First-principles data

| Crystal | Space group | System | Method | Heat of formation [eV/atom] | expt. |
|---|---|---|---|---|---|
| Mn3(PO4)2 | P21/c | - | r2SCAN+U | -2.43 | Mn3(PO4)2 (phase not stated): formation enthalpy = -736 kcal/mol, or -2.46 eV/atom (298 K) |
| Bi<sub>2</sub>O<sub>2</sub>Se | C2/c, #15 | - | r2SCAN+rVV10 | -0.99 | Bi2O2Se (I4/mmm): formation enthalpy = -437.7 kJ/mol (298 K, temperature dependence of measured decomposition pressure) |
| Ba<sub>2</sub>NiOsO<sub>6</sub> | Fm-3m, #225 | - | r2SCAN | -2.06 | - |
| InAlN2 | Pmc21 | - | r2SCAN | -0.83 | - |
| Ba2Pt3O8 | C2/m | - | r2SCAN | -1.45 | - |
| BaY<sub>2</sub>O<sub>4</sub> | Fd-3m, #227 | - | r2SCAN | -3.56 | - |
| Cu<sub>2</sub>CdSiSe<sub>3</sub>S | Pmn2<sub>1</sub>, #31 | disordered solid solution | r2SCAN | -0.51 | - |
| PtGeTe4 | C2/m | - | r2SCAN+rVV10 | -0.20 | - |
| TaRhS4 | Pmn21 | - | r2SCAN+rVV10 | -0.94 | - |
| CuGa<sub>0.625</sub>Al<sub>0.375</sub>Se<sub>2</sub> | I-42d, #122 | disordered solid solution | r2SCAN | -0.64 | - |
| CoW2Cl10 | Cc | - | r2SCAN+U+rVV10 | -1.00 | - |
| Ag2Se | P4/nmm | - | r2SCAN+rVV10 | -0.07 | Ag2Se (P212121): formation enthalpy = -9 kcal/mol (298 K) |